MACE-MPA-0 (machine-learned potential) run on LiYO2 (R-3m, no. 166) finished: polycrystalline shear modulus in the Voigt-Reuss-Hill approximation = 22.41 GPa, aggregate Young's modulus Y (VRH) = 62.24 GPa, elastic stiffness constant C11 = 168.0 GPa, elastic stiffness constant C12 = 51.30 GPa, elastic stiffness constant C13 = 43.60 GPa, elastic stiffness constant C33 = 229.3 GPa
PET-MAD-S 1.6+D3(BJ) (machine-learned potential) run on LuNa3Cl6 (R3, no. 146) finished: polycrystalline shear modulus in the Voigt-Reuss-Hill approximation = 9.98 GPa, aggregate Young's modulus Y (VRH) = 26.22 GPa, elastic stiffness constant C11 = 34.43 GPa, elastic stiffness constant C12 = 16.14 GPa, elastic stiffness constant C13 = 18.62 GPa, elastic stiffness constant C33 = 35.20 GPa
Stillinger-Weber (force field) run on HgCd3SSe2Te (Cm, no. 8) finished: polycrystalline shear modulus in the Voigt-Reuss-Hill approximation = 26.59 GPa, aggregate Young's modulus Y (VRH) = 68.23 GPa, maximum zone-centre vibrational frequency of the computational cell = 343.1 1/cm, alloy formation enthalpy from the I-42m parent compounds Cd4SSe2Te and Hg4SSe2Te = -0.338 meV atom⁻¹, Hill-averaged Poisson ratio = 0.283, isotropic aggregate VP = 3.751 km s⁻¹
PET-OMat-S (machine-learned potential) run on Sn2SrBaTe4 (P2/m, no. 10) finished: polycrystalline shear modulus in the Voigt-Reuss-Hill approximation = 19.47 GPa, aggregate Young's modulus Y (VRH) = 49.09 GPa, Hill-averaged Poisson ratio = 0.261, isotropic aggregate VP = 3.340 km s⁻¹, aggregate shear-wave velocity VS = 1.899 km s⁻¹, elastic Debye temperature θD = 187.9 K
SevenNet-0 (machine-learned potential) run on Ag2Pd6Zr3Hf (I4mm, no. 107) finished: polycrystalline shear modulus in the Voigt-Reuss-Hill approximation = 24.12 GPa, aggregate Young's modulus Y (VRH) = 68.49 GPa, maximum zone-centre vibrational frequency of the computational cell = 182.8 1/cm, alloy formation enthalpy from the P4mm parent compounds Hf2Pd3Ag and Zr2Pd3Ag = -4.549 meV atom⁻¹, Hill-averaged Poisson ratio = 0.420, isotropic aggregate VP = 4.154 km s⁻¹
PET-MAD-S 1.6+D3(BJ) (machine-learned potential) run on LiCaP (P-62m) finished: polycrystalline shear modulus in the Voigt-Reuss-Hill approximation = 43.14 GPa, aggregate Young's modulus Y (VRH) = 101.3 GPa, elastic stiffness constant C11 = 94.46 GPa, elastic stiffness constant C12 = 21.70 GPa, elastic stiffness constant C13 = 28.16 GPa, elastic stiffness constant C33 = 127.4 GPa
rVV10 run on Zn2Al2Se3Te2 (P-3m1) finished: polycrystalline shear modulus in the Voigt-Reuss-Hill approximation = 17.72 GPa, aggregate Young's modulus Y (VRH) = 45.78 GPa, elastic stiffness constant C11 = 76.84 GPa, elastic stiffness constant C12 = 31.90 GPa, elastic stiffness constant C13 = 15.33 GPa
PET-OMat-S (machine-learned potential) run on InTa3 (Pm-3n, no. 223) finished: polycrystalline shear modulus in the Voigt-Reuss-Hill approximation = 30.38 GPa, aggregate Young's modulus Y (VRH) = 86.13 GPa, ΔE relative to P4/mmm = 58.32 meV atom⁻¹, Hill-averaged Poisson ratio = 0.417, isotropic aggregate VP = 3.843 km s⁻¹, aggregate shear-wave velocity VS = 1.447 km s⁻¹
PET-OMAD-S (machine-learned potential) run on AlScN2 (Cmmm, no. 65) finished: polycrystalline shear modulus in the Voigt-Reuss-Hill approximation = 160.4 GPa, aggregate Young's modulus Y (VRH) = 386.8 GPa, Hill-averaged Poisson ratio = 0.206, isotropic aggregate VP = 10.15 km s⁻¹, aggregate shear-wave velocity VS = 6.178 km s⁻¹, elastic Debye temperature θD = 947.0 K
DFT (PBEsol) run on Cu2BeGeTe3Se (P1, no. 1) finished: polycrystalline shear modulus in the Voigt-Reuss-Hill approximation = 30.02 GPa, aggregate Young's modulus Y (VRH) = 77.54 GPa, maximum zone-centre vibrational frequency of the computational cell = 467.2 1/cm, alloy formation enthalpy from the I-4 parent compounds BeCu2GeTe4 and BeCu2GeSe4 = 10.41 meV atom⁻¹, Hill-averaged Poisson ratio = 0.292, isotropic aggregate VP = 4.164 km s⁻¹
PET-OMat-S (machine-learned potential) run on Co4YMg (F-43m, no. 216) finished: polycrystalline shear modulus in the Voigt-Reuss-Hill approximation = 33.56 GPa, aggregate Young's modulus Y (VRH) = 91.36 GPa, elastic stiffness constant C11 = 143.9 GPa, elastic stiffness constant C12 = 92.33 GPa, elastic stiffness constant C44 = 40.05 GPa, Hill-averaged Poisson ratio = 0.361
PET-OMat-S (machine-learned potential) run on SnMoS2Te2 (C2, no. 5) (remark: doubtful: the cell is unstable against strain in DFT) finished: polycrystalline shear modulus in the Voigt-Reuss-Hill approximation = 3.67 GPa, aggregate Young's modulus Y (VRH) = 9.26 GPa, Hill-averaged Poisson ratio = 0.264, isotropic aggregate VP = 1.723 km s⁻¹, aggregate shear-wave velocity VS = 0.976 km s⁻¹, elastic Debye temperature θD = 95.78 K
PET-OMat-S (machine-learned potential) run on AlIrFeTa (F-43m, no. 216) finished: polycrystalline shear modulus in the Voigt-Reuss-Hill approximation = 47.57 GPa, aggregate Young's modulus Y (VRH) = 133.7 GPa, elastic stiffness constant C11 = 250.9 GPa, elastic stiffness constant C12 = 225.0 GPa, elastic stiffness constant C44 = 104.5 GPa, Hill-averaged Poisson ratio = 0.405
DFT (PBEsol) run on AgRb5O2Te (P4/mmm, no. 123) finished: polycrystalline shear modulus in the Voigt-Reuss-Hill approximation = 9.54 GPa, aggregate Young's modulus Y (VRH) = 24.95 GPa, elastic stiffness constant C11 = 39.09 GPa, elastic stiffness constant C12 = 8.41 GPa, elastic stiffness constant C13 = 13.72 GPa, elastic stiffness constant C33 = 47.05 GPa
MACE-MPA-0 (machine-learned potential) run on Zn2AgZr (F-43m, no. 216) finished: polycrystalline shear modulus in the Voigt-Reuss-Hill approximation = 32.01 GPa, aggregate Young's modulus Y (VRH) = 87.25 GPa, elastic stiffness constant C11 = 131.3 GPa, elastic stiffness constant C12 = 93.52 GPa, elastic stiffness constant C44 = 45.58 GPa, Hill-averaged Poisson ratio = 0.363
r2SCAN meta-GGA run on TlAgTe (Pnma, no. 62) finished: polycrystalline shear modulus in the Voigt-Reuss-Hill approximation = 11.62 GPa, aggregate Young's modulus Y (VRH) = 31.72 GPa, Hill-averaged Poisson ratio = 0.364, isotropic aggregate VP = 2.526 km s⁻¹, aggregate shear-wave velocity VS = 1.166 km s⁻¹
DFT (PBEsol) run on Cs2SeSO5 (P1, no. 1) finished: polycrystalline shear modulus in the Voigt-Reuss-Hill approximation = 5.02 GPa, aggregate Young's modulus Y (VRH) = 13.44 GPa, maximum zone-centre vibrational frequency of the computational cell = 1078 1/cm, Hill-averaged Poisson ratio = 0.339, isotropic aggregate VP = 2.412 km s⁻¹, aggregate shear-wave velocity VS = 1.189 km s⁻¹
DFT (PBEsol) run on Al2B3P5 (Imm2, no. 44) finished: polycrystalline shear modulus in the Voigt-Reuss-Hill approximation = 83.46 GPa, aggregate Young's modulus Y (VRH) = 203.1 GPa, Hill-averaged Poisson ratio = 0.217, empirically estimated Vickers hardness = 12.60 GPa, isotropic aggregate VP = 9.178 km s⁻¹, aggregate shear-wave velocity VS = 5.519 km s⁻¹
MACE-MPA-0 (machine-learned potential) run on RbYRuH6 (F-43m) (remark: doubtful: the cell is unstable against strain in DFT) finished: polycrystalline shear modulus in the Voigt-Reuss-Hill approximation = 8.59 GPa, aggregate Young's modulus Y (VRH) = 24.58 GPa, elastic stiffness constant C11 = 106.1 GPa, elastic stiffness constant C12 = 35.23 GPa, elastic stiffness constant C44 = 1.36 GPa, Hill-averaged Poisson ratio = 0.430
EAM (force field) run on AlMoTaTi (F-43m, no. 216) finished: polycrystalline shear modulus in the Voigt-Reuss-Hill approximation = 41.35 GPa, aggregate Young's modulus Y (VRH) = 112.5 GPa, elastic stiffness constant C11 = 162.3 GPa, elastic stiffness constant C12 = 121.2 GPa, elastic stiffness constant C44 = 65.79 GPa, Hill-averaged Poisson ratio = 0.361
MACE-MPA-0 (machine-learned potential) run on lead niobate (C2/m, no. 12) finished: polycrystalline shear modulus in the Voigt-Reuss-Hill approximation = 37.51 GPa, aggregate Young's modulus Y (VRH) = 98.94 GPa, Hill-averaged Poisson ratio = 0.319, isotropic aggregate VP = 4.933 km s⁻¹, aggregate shear-wave velocity VS = 2.544 km s⁻¹, elastic Debye temperature θD = 339.6 K [lab value: PbNb2O6 (Amm2): Young's modulus 60 GPa (poled ceramic, along poling axis), longitudinal speed of sound 3300 m/s (poled piezoelectric ceramic)]
DFT (PBEsol) run on Bi2Ir2SeS (P2_1, no. 4) finished: polycrystalline shear modulus in the Voigt-Reuss-Hill approximation = 75.43 GPa, aggregate Young's modulus Y (VRH) = 191.8 GPa, maximum zone-centre vibrational frequency of the computational cell = 311.5 1/cm, alloy formation enthalpy from the P213 parent compounds IrBiSe and IrBiS = 10.27 meV atom⁻¹, Hill-averaged Poisson ratio = 0.272, isotropic aggregate VP = 4.367 km s⁻¹
MACE-MPA-0 (machine-learned potential) run on Bi3AgS6 (P-1, no. 2) finished: polycrystalline shear modulus in the Voigt-Reuss-Hill approximation = 11.92 GPa, aggregate Young's modulus Y (VRH) = 32.46 GPa, Hill-averaged Poisson ratio = 0.361, isotropic aggregate VP = 3.001 km s⁻¹, aggregate shear-wave velocity VS = 1.400 km s⁻¹, elastic Debye temperature θD = 159.8 K
PET-OMat-S (machine-learned potential) run on CdNi6Ti (P4/mmm, no. 123) finished: polycrystalline shear modulus in the Voigt-Reuss-Hill approximation = 65.69 GPa, aggregate Young's modulus Y (VRH) = 174.0 GPa, elastic stiffness constant C11 = 214.7 GPa, elastic stiffness constant C12 = 143.6 GPa, elastic stiffness constant C13 = 139.4 GPa, elastic stiffness constant C33 = 210.9 GPa
PET-MAD-S 1.6+D3(BJ) (machine-learned potential) run on ZnHg3SeSTe2 (Amm2, no. 38) finished: polycrystalline shear modulus in the Voigt-Reuss-Hill approximation = 15.96 GPa, aggregate Young's modulus Y (VRH) = 43.24 GPa, maximum zone-centre vibrational frequency of the computational cell = 247.1 1/cm, alloy formation enthalpy from the Amm2 parent compounds Hg3ZnSe2Te2 and Hg3ZnS2Te2 = -3.889 meV atom⁻¹, Hill-averaged Poisson ratio = 0.354, isotropic aggregate VP = 3.103 km s⁻¹
DFT-LDA run on HgAgCuGeS4 (I-4, no. 82) finished: polycrystalline shear modulus in the Voigt-Reuss-Hill approximation = 23.61 GPa, aggregate Young's modulus Y (VRH) = 64.42 GPa, maximum zone-centre vibrational frequency of the computational cell = 368.0 1/cm, alloy formation enthalpy from the I-42m parent compounds Cu2HgGeS4 and Ag2HgGeS4 = -1.535 meV atom⁻¹, Hill-averaged Poisson ratio = 0.364, isotropic aggregate VP = 4.340 km s⁻¹
PET-MAD-S 1.6+D3(BJ) (machine-learned potential) run on ZnCd4Te5 (R3m, no. 160) finished: polycrystalline shear modulus in the Voigt-Reuss-Hill approximation = 14.28 GPa, aggregate Young's modulus Y (VRH) = 38.42 GPa, elastic stiffness constant C11 = 63.50 GPa, elastic stiffness constant C12 = 30.59 GPa, elastic stiffness constant C13 = 27.93 GPa, elastic stiffness constant C33 = 72.71 GPa
SevenNet-0+D3(BJ) (machine-learned potential) run on ZrHf3O8 (P2/m, no. 10) finished: polycrystalline shear modulus in the Voigt-Reuss-Hill approximation = 89.28 GPa, aggregate Young's modulus Y (VRH) = 232.9 GPa, Hill-averaged Poisson ratio = 0.304, isotropic aggregate VP = 6.210 km s⁻¹, aggregate shear-wave velocity VS = 3.294 km s⁻¹, elastic Debye temperature θD = 469.9 K
r2SCAN meta-GGA run on half-Heusler PtScSb finished: polycrystalline shear modulus in the Voigt-Reuss-Hill approximation = 60.36 GPa, aggregate Young's modulus Y (VRH) = 155.8 GPa, elastic stiffness constant C11 = 191.1 GPa, elastic stiffness constant C12 = 90.81 GPa, elastic stiffness constant C44 = 68.30 GPa, Hill-averaged Poisson ratio = 0.291
optPBE-vdW run on MgCa2NSb (P4/mmm, no. 123) finished: polycrystalline shear modulus in the Voigt-Reuss-Hill approximation = 51.98 GPa, aggregate Young's modulus Y (VRH) = 122.5 GPa, elastic stiffness constant C11 = 128.7 GPa, elastic stiffness constant C12 = 17.11 GPa, elastic stiffness constant C13 = 38.06 GPa, elastic stiffness constant C33 = 129.2 GPa
SevenNet-l3i5 (machine-learned potential) run on CuAl3As2Te2 (P-4m2) finished: polycrystalline shear modulus in the Voigt-Reuss-Hill approximation = 26.18 GPa, aggregate Young's modulus Y (VRH) = 68.39 GPa, elastic stiffness constant C11 = 98.20 GPa, elastic stiffness constant C12 = 31.79 GPa, elastic stiffness constant C13 = 46.95 GPa, elastic stiffness constant C33 = 81.91 GPa
PET-OMAD-S (machine-learned potential) run on indium monophosphide finished: polycrystalline shear modulus in the Voigt-Reuss-Hill approximation = 31.61 GPa, aggregate Young's modulus Y (VRH) = 81.32 GPa, elastic stiffness constant C11 = 90.39 GPa, elastic stiffness constant C12 = 49.95 GPa, elastic stiffness constant C44 = 42.64 GPa, Hill-averaged Poisson ratio = 0.286 [lab value: shear modulus 33 GPa, Young's modulus 93.8 GPa (zincblende, isotropic polycrystal average), C11 102.2 GPa (zinc blende, 300 K), C12 56.1 GPa (zincblende, 300 K), C44 46 GPa, Poisson's ratio 0.292 (isotropic average of measured elastic constants)]